crystal & space group & functional & result & observed \\
\hline
rhombohedral lithium nitride hydride & R$\bar{3}$m & r²SCAN & formation energy per atom -0.39 eV per atom & - \\
cubic perovskite CaNiH$_{3}$ & - & r²SCAN & minimum over directions of the r2SCAN phonon-limited resistivity ρ at 300 K 2.64 μΩ·cm; resistivity anisotropy ρ$_{max}$/ρ$_{min}$ (r2SCAN) 1; ρ$_{ph}$(77 K) from Ziman's formula with r2SCAN 0.13 μΩ·cm; temperature coefficient of resistivity (TCR) due to electron-phonon scattering at 300 K, calculated with r2SCAN 0.80 % per K; τ$_{Drude}$ (300 K, r2SCAN) 67.9 fs; intraband plasma energy at the r2SCAN level 5.23 eV & - \\
tetragonal Th$_{2}$RuC$_{2}$ & I4/mmm & r²SCAN & magnetic moment per atom 0.00 μB per atom & - \\
B2 PdAl & Pm-3m & r²SCAN & formation energy per atom -0.89 eV per atom & PdAl (phase not stated): formation enthalpy = -180 kJ/mol, or -0.95 eV/atom \\
cubic Ca$_{4}$Ga$_{3}$Al$_{3}$O$_{13}$ & P$\bar{4}$3n & r²SCAN & total (electronic + ionic) dielectric constant 6.7 & - \\
SnCuDy3Se7 & P63 & r²SCAN & volume 24.3 A^3/atom & - \\
delafossite AuAlO$_{2}$ & R$\bar{3}$m & the study of doping limits (r2SCAN, against HSE06's band edges) & VBM-referenced Fermi energy at the hole-doping limit -1.91 eV; upper limit of the Fermi level under n-type doping, measured down from the CBM 1.10 eV & - \\
tetragonal Ba$_{3}$Au$_{2}$Sc$_{2}$O$_{5}$ & I4/mmm & r²SCAN & ρ$_{calc}$ 7.20 g cm⁻³; signed distance to the hull of all other phases (positive above) 26 meV atom⁻¹; atomization energy per atom 5.69 eV per atom & - \\
GaAlTeO6 & P42nm & HSE & computed electronic band gap 3.84 eV & - \\
cubic Tb$_{3}$S$_{4}$ & I$\bar{4}$3d & r²SCAN & volume 20.6 A^3/atom & - \\
orthorhombic Na$_{2}$AuBi & Cmcm & r2SCAN+rVV10 & volume 26.1 A^3/atom & - \\
hexagonal GeSi & P6$_{3}$mc & HSE & magnetic moment per atom 0.00 μB per atom & - \\
monoclinic copper zinc silicon sulfide & Pc & r2SCAN+rVV10 & total (electronic + ionic) dielectric constant 8.7 & - \\
Hf3AlN & Cmcm & r²SCAN & ρ$_{calc}$ 11.52 g cm⁻³; signed distance to the hull of all other phases (positive above) -35 meV atom⁻¹; atomization energy per atom 6.54 eV per atom; density of states at the Fermi energy 0.46 per eV per atom & Hf3AlN (phase not stated): density = 11.2 g/cm³ (ceramic) \\
ZrGeSi & Cmcm & r²SCAN & magnetic moment per atom 0.00 μB per atom & - \\
Cu3S8 & R-3 & r²SCAN & width of the transparency window above the lowest plasmon 0.00 eV; width of the spectral range with hyperbolic behavior 0.00 eV; CIELAB chroma C*$_{ab}$ 35; color coordinate L* 44; CIE a* 34; CIELAB yellow-blue coordinate b* -8 & - \\
trigonal Ni$_{2}$BeSi$_{2}$ & P$\bar{3}$m1 & GGA-PBEsol & volume 11.2 A^3/atom & - \\
cubic Ir$_{2}$BeAl & Fm$\bar{3}$m & r²SCAN & ρ$_{calc}$ 14.30 g cm⁻³; signed distance to the hull of all other phases (positive above) 23 meV atom⁻¹; atomization energy per atom 6.24 eV per atom; density of states at the Fermi energy 0.21 per eV per atom & - \\
monoclinic NaB$_{2}$F$_{7}$ & C2/c & r2SCAN+rVV10 & total (electronic + ionic) dielectric constant 3.5 & - \\
tetragonal RbScTe$_{4}$ & P4/nbm & r2SCAN+rVV10 & formation energy per atom -0.97 eV per atom & - \\
LiZnPS4 & I-4 & r2SCAN+rVV10 & volume 20.9 A^3/atom & volume = 20.96 Å³/atom (diffraction) \\
monoclinic CaBr$_{2}$O$_{4}$ & C2/m & r²SCAN & r2SCAN high-frequency relative permittivity 4.11 & - \\
Ag2InRhF8 & Cm & r2SCAN+rVV10 & volume 14.4 A^3/atom & - \\
Sb2(AsO4)(PO4) & Pm & r²SCAN & CBM effective mass 0.96 m_e & - \\